1. Rh₃NiGa₂ in P-3m1, +1.5% [0001]/[11-20] shear strain: PBEsol+DMFT largest persistent d-electron local moment in the paramagnet 0.578 Bohr magnetons, maximum instantaneous local moment of a d shell 1.190 Bohr magnetons, quasiparticle mass enhancement 1.826
2. RbLaO₂ in P6₃/mmc: DFT-PBEsol atomic volume 19.3 A^3/atom [experiment: RbLaO2 (R-3m): volume 19.82 Å³/atom (diffraction)]